First-principles data

wurtzite aluminum nitride, (0001) plane strained biaxially by +3%, remaining dimensions unchanged by PBE0@PBE -> calculated E_gap 5.5 eV; vs expt.: unstrained AlN (wurtzite, P63mc): band gap 6.02 eV (298 K)
Cu2TaNbO6 (#146) by DFT-HSE06 -> calculated E_gap 1.7 eV
Li5Cl4Br (I4/mmm), at 16 GPa by LDA (VWN) -> calculated E_gap 6.0 eV
MgCdSSe (P3m1) by PBEsol+D3(BJ) -> calculated E_gap 1.6 eV
Ni2CuSn (#216) by WC -> calculated E_gap 0.0 eV
TaW2O8 (Amm2), -0.8% uniaxial strain along [010] by DFT-PBE -> calculated E_gap 0.0 eV
tetragonal zirconia by DFT (LDA) -> calculated E_gap 4.0 eV; vs expt.: band gap 5.8 eV (tetragonal)
K2ClBr (R-3m) by DFT-PBE -> calculated E_gap 4.4 eV
TaTiN2 (P-6) by LAK -> calculated E_gap 0.0 eV
Sc2InGaO6 (#164), -0.75% strain applied along the [0001] axis by r2SCANh -> calculated E_gap 3.3 eV
Al4NPAs2 (#8), ε_biax = -1.5% in the (001) plane by r2SCAN+rVV10 -> calculated E_gap 0.3 eV
Ga4TeSe2S (#156) by PBE0@PBE -> calculated E_gap 1.7 eV
RbKTiCl6 (#216), under uniaxial strain of +1% in the [001] direction, other dimensions fixed by DFT-r2SCAN -> calculated E_gap 2.5 eV
Na2CdSnSe4 (#12), (010) plane strained biaxially by -2.25%, remaining dimensions unchanged by GLLB-SC -> calculated E_gap 1.1 eV
SD-Li2PNO2, ε_biax = +2% in the (010) plane by HSE06@PBE -> calculated E_gap 7.2 eV
ScGaO3 (#161), under uniaxial strain of -3% in the [0001] direction, other dimensions fixed by GW (G0W0@PBE) -> calculated E_gap 5.9 eV
AsSbSeTe2 (#160) by PBE0@PBE (remark: doubtful: the step to a band edge, which was taken from another method's bands, may not hold here) -> calculated E_gap 0.6 eV
GaAlAs2 (#8) by PBE0@PBE -> calculated E_gap 2.3 eV
zinc blende SiGe (#216), (001) plane strained biaxially by +1.6%, remaining dimensions unchanged by GFN1-xTB (tight binding) -> calculated E_gap 0.3 eV; vs expt.: Si0.5Ge0.5 (alloy, amorphous): optical gap 1.43 eV (film, hydrogenated a-Si,Ge:H, about 50 at.% Ge, magnetron sputtered, Tauc plot)
ZnTiRh2 (#225) by DFT (LDA) -> calculated E_gap 0.0 eV
vacancy-ordered double perovskite rubidium hexachlorostannate (#225), -3% strain applied along the [110] axis by AM05 -> calculated E_gap 2.2 eV; vs expt.: unstrained Rb2SnCl6 (Fm-3m): optical gap 4.42 eV (powder, diffuse reflectance)
ice VIII (water) (#141) by HSE06@PBE -> calculated E_gap 7.3 eV; vs expt.: H2O (ice, P63/mmc): optical gap 7.4 eV (ultraviolet absorption edge)
AgGa (#221) by DFT-PBEsol -> calculated E_gap 0.0 eV
Zr3Ag (Pm-3m), -0.5% biaxial strain in the (001) plane by AM05 -> calculated E_gap 0.0 eV
ScNbSi2 (Amm2), on the lattice of ScNbGe2 by rSCAN -> calculated E_gap 0.0 eV
RbPbI2Br (#47) by DFT-PBEsol -> calculated E_gap 2.0 eV
GeHf5N8 (#6) by PW91 -> calculated E_gap 1.3 eV
WMoTe4 (#51), +0.5% strain applied along the [001] axis by PBE0@PBE -> calculated E_gap 1.8 eV
rock salt lead selenide by GW (G0W0@LDA) -> calculated E_gap 0.3 eV; vs expt.: band gap 0.26 eV (rocksalt, direct)
SrCu2S2 (#139) by GW (G0W0@PBE) -> calculated E_gap 1.6 eV
GaB4N5 (#160), ε_biax = -1% in the (10-10) plane by DFT-r2SCAN -> calculated E_gap 2.7 eV
Ti3Nb2N5 (#166) by DFT-PBEsol -> calculated E_gap 0.0 eV